Simulation summary

MgCd2Zn2Te5 (I-4m2)
functional: PET-MAD-S 1.6 (machine-learned potential)
atomic volume: 32.1 A^3/atom

K2Na2MgZn3P4 (Fmm2)
functional: hybrid DFT (HSE06)
atomic volume: 21.9 A^3/atom

Hg2Zn2Se3Te (C2)
functional: PBE0
atomic volume: 27.4 A^3/atom

BeGeN2 (I-42d)
functional: LC-ωPBE+SOC
atomic volume: 9.0 A^3/atom

LiBa4CuC2O10 (I-42m), -0.75% uniaxial strain along [100]
functional: PET-OMAD-S+D3(BJ) (machine-learned potential)
atomic volume: 13.4 A^3/atom

CaZn2In (P4/mmm)
functional: DFT (r2SCAN)
atomic volume: 21.4 A^3/atom

CsRbN3I (P4212)
functional: DFT (r2SCAN)
atomic volume: 28.7 A^3/atom

RbBeCl3 (Cmc21), +2.4% uniaxial strain along [001]
functional: DFT-PBEsol
atomic volume: 27.2 A^3/atom

LaTiPt2Zn (I-4m2), +0.75% biaxial strain in the (100) plane
functional: hybrid DFT (HSE06)
atomic volume: 19.9 A^3/atom

WCu4Al (Cmmm)
functional: MACE-MPA-0 (machine-learned potential)
atomic volume: 13.0 A^3/atom

MnP-type PtGe (Pnma), +3% biaxial strain in the (001) plane
functional: mBEEF
atomic volume: 16.4 A^3/atom
experiment: unstrained PtGe (Pnma): volume 16.08 Å³/atom (diffraction)

Ca3Mg (Pm-3m)
functional: WC
atomic volume: 35.3 A^3/atom

CsNbCl6 (R-3), at 8 GPa
functional: DFT (r2SCAN)
atomic volume: 22.8 A^3/atom

ScMo5 (Cmmm)
functional: DFT (r2SCAN)
atomic volume: 16.2 A^3/atom

Nb (Fddd), at 3 GPa
functional: optB88-vdW
atomic volume: 18.1 A^3/atom
experiment: Nb (Im-3m) at ambient pressure: volume 18.07 Å³/atom (diffraction)

V5RuGe2 (P-4m2)
functional: DFT (r2SCAN)
atomic volume: 13.2 A^3/atom